Simulation summary

With HSE06@PBE, we obtain for PtCs2I6 (space group Fm-3m) (+1.2% biaxial strain in the (001) plane) a calculated smallest direct gap of 1.308 eV. Experiment gives unstrained PtCs2I6 (Fm-3m) a band gap of 1.3 eV (powder, experimental gap).
Calculations on GaAuBa2Cl8 (space group P4mm) with rev-vdW-DF2 yield a calculated band gap of 0.00 eV.
Calculations on FeMgCaH6 (space group F-43m) (+1.5% biaxial strain in the (110) plane) with DFT (PBE) (remark: without LO-TO splitting) yield a highest zone-center phonon frequency of 1804 cm-1.
With DFT (r2SCAN), we obtain for PtTiSiGe (space group Pmc21) a volume of 16.1 Å³/atom.